DFT results

Formula	Space group	Case	measured	Method	Mean atomic volume [Å^3/atom]
Ru3YSi2	P6/mmm	-	-	MACE-MPA-0 (machine-learned potential)	16.3
AlSc2N3	Immm	-3% (001) biaxial strain	-	GGA-PBEsol	9.9
CaSO4	P6222	-	volume = 14.72 Å³/atom (diffraction)	MACE-MPA-0 (machine-learned potential)	15.3
brannerite-type ZnV2O6	C2/m	-1.2% uniaxial strain along [010]	unstrained ZnV2O6 (C2): volume = 11.07 Å³/atom (diffraction)	r²SCAN	11.0
fcc Rh	-	-	volume = 13.75 Å³/atom (diffraction)	PW91	14.1
MoWTa2P4	Pm	-	-	PET-OMat-S (machine-learned potential)	15.5
MoReSe3Te	P3m1	-	-	rev-vdW-DF2	21.8
GaInSe2	R3m	-	-	PBE+D4	26.8
ilmenite KSbO3	-	-	volume = 15.11 Å³/atom (diffraction)	MACE-MPA-0 (machine-learned potential)	16.0
ZnLi3	Fm-3m	-	-	MACE-MPA-0 (machine-learned potential)	16.7
MgTaScAs	Pmmn	-	-	PET-OMAD-S (machine-learned potential)	20.3
BiPbAg2Ca4	R-3m	-	-	PET-OMAD-S (machine-learned potential)	26.6